DFT results

ZrTiN₂ in P6̄m2 was studied in LDA, where its mean density of states in a window of roughly ±0.2 eV centred on EF equals 0.265 states/eV per atom.
Within revPBE, L10 VIr is found to have a mean density of states in a window of roughly ±0.2 eV centred on EF of 1.133 states/eV per atom and a Fermi velocity averaged over the Fermi surface of 4.257 10⁵ m/s.
Within rev-vdW-DF2, PtWSe4 in P2/m (at 1 GPa) is found to have a mean density of states in a window of roughly ±0.2 eV centred on EF of 0.546 states/eV per atom.
epsilon-Ag3Sn in Pmmn was studied in PBE, where its mean density of states in a window of roughly ±0.2 eV centred on EF equals 0.277 states/eV per atom.
Within PBEsol, TiTlAlAs2 in P-4m2 is found to have a mean density of states in a window of roughly ±0.2 eV centred on EF of 0.713 states/eV per atom.
cubic SrVO₃ in Pm3̄m (-1.5% biaxial strain in the (110) plane, other dimensions held) was studied in PBE, where its mean density of states in a window of roughly ±0.2 eV centred on EF equals 0.328 states/eV per atom and its average of the two in-plane principal stresses (tension taken as positive) equals -6.934 GPa.
Ag2CuSn in Pmm2 (-1% uniaxial strain along [001]) was studied in r2SCAN, where its mean density of states in a window of roughly ±0.2 eV centred on EF equals 0.253 states/eV per atom, its strain energy per atom equals 0.419 meV per atom and its applied uniaxial stress (σ > 0 for tension) equals -0.712 GPa.
TaNbMoSi₆ in P2 was studied in PBEsol, where its mean density of states in a window of roughly ±0.2 eV centred on EF equals 0.319 states/eV per atom.
Within PBEsol, Co in Fm-3m is found to have a mean density of states in a window of roughly ±0.2 eV centred on EF of 1.144 states/eV per atom, a Fermi velocity averaged over the Fermi surface of 3.726 10⁵ m/s, a spin polarization P close to the Fermi level of -73.57 %, a polycrystalline shear modulus in the Voigt-Reuss-Hill approximation of 118.6 GPa, a Young's modulus (Voigt–Reuss–Hill average) of 307.2 GPa and an elastic stiffness constant C11 of 343.5 GPa. When Co (Fm-3m) is measured, the Young's modulus is 199.7 GPa (β (fcc), 298 K) and the C11 is 225 GPa (298 K). When Co (P63/mmc) is measured, the shear modulus is 75 GPa.
Within r2SCAN, Mg₄PbP₂Sb₂ in P4/mmm (on the lattice of Mg4PbP2As2) is found to have a mean density of states in a window of roughly ±0.2 eV centred on EF of 0.518 states/eV per atom.
Within PBE, AuNiSn2 in P-6m2 is found to have a mean density of states in a window of roughly ±0.2 eV centred on EF of 0.426 states/eV per atom.
TaNbP₂ in R3̄m (on the lattice of TaNbAs2) was studied in r2SCAN, where its mean density of states in a window of roughly ±0.2 eV centred on EF equals 0.856 states/eV per atom.
Within PBE+D3(BJ), Al₂B₂N₃P in R3m is found to have a mean density of states in a window of roughly ±0.2 eV centred on EF of 0.065 states/eV per atom.
Within LDA, D022 TiAl₃ in I4/mmm (-0.8% uniaxial strain along [110]) is found to have a mean density of states in a window of roughly ±0.2 eV centred on EF of 0.418 states/eV per atom, a Fermi velocity averaged over the Fermi surface of 4.703 10⁵ m/s, a strain energy per atom of 0.846 meV per atom and an applied uniaxial stress (σ > 0 for tension) of -2.334 GPa.
YCuAs2 in P4/nmm was studied in revTPSS, where its mean density of states in a window of roughly ±0.2 eV centred on EF equals 0.235 states/eV per atom.
Within LDA, HfPtSe4 in C2/m (-2.4% biaxial strain in the (100) plane, other dimensions held) is found to have a mean density of states in a window of roughly ±0.2 eV centred on EF of 0.236 states/eV per atom, a strain energy per atom of 11.01 meV per atom and an average of the two in-plane principal stresses (tension taken as positive) of -3.357 GPa.